DFT results

Q: What does PET-MAD-S 1.6 (machine-learned potential) give for SrCuGe (space group P63/mmc)?
A: The volume is 23.3 Å³/atom.

Task: estimate the DFT-LDA result for rock-salt indium monoarsenide.
Answer: volume 22.0 Å³/atom
Experiment gives InAs (F-43m) a volume of 27.79 Å³/atom (diffraction).